Simulation summary

PET-OMat-S (machine-learned potential) run on hexagonal Cu₃Mo in P6̄m2, No. 187 finished: ΔEf = 0.2 eV/atom
DFT (LDA) run on trigonal Zn₅MgO₆ in P3m1, No. 156 finished: calculated Eg (direct) = 0.917 eV
HSE06@PBE run on Al4Se3S in P3m1 finished: calculated bandgap energy = 1.9 eV
PBE+U run on tetragonal Pb₂Ni₄Gd in I4/mcm, No. 140 finished: a-axis length = 7.677 Å, unit-cell edge length c = 8.305 Å
WC run on orthorhombic CoTe (cobalt(II) telluride) in Cmcm, No. 63 finished: DOS within ~0.4 eV of EF = 0.840 states/eV per atom
PET-MAD-S 1.6 (machine-learned potential) run on rhombohedral Ge₉C in R3m, No. 160 finished: minimum optical phonon frequency ω_min at the Γ point (imaginary modes negative) = 48.63 cm⁻¹
DFT (r2SCAN) run on rhombohedral InGaO₃ in R32, No. 155, uniaxially strained by -1.5% along [0001] finished: volume per atom = 11 A^3/atom; vs measured: unstrained InGaO3 (P63/mmc): volume = 11.42 Å³/atom (diffraction)
optB88-vdW run on 1T-PtSe2 in P-3m1 finished: bulk modulus = 49 GPa
DFT (PBE) run on rhombohedral NbTaCN in R3m, No. 160, strained +6.75% in shear between [11̄00] and [0001] finished: average distance from each atom to its closest neighbor = 2.158 Å, shortest center-to-vertex distance in the Nb coordination polyhedron = 2.165 Å, first-shell Nb bond distance (max.) = 2.414 Å
DFT (PBE) run on trigonal MoNbCN in P3m1, No. 156 finished: DOS within ~0.2 eV of EF = 0.190 states/eV per atom, mean magnitude of the group velocity on the Fermi surface = 3.558 10⁵ m/s
DFT (PBE) run on SnTaS₄, atomically thin sheet, +2.4% in-plane biaxial strain finished: work function = 5.7 eV
LAK run on cubic BiScO₃ (bismuth scandate) in Pm3̄m, No. 221 (remark: doubtful: it includes the strain energy of another functional's geometry) finished: ΔEf = -2.3 eV/atom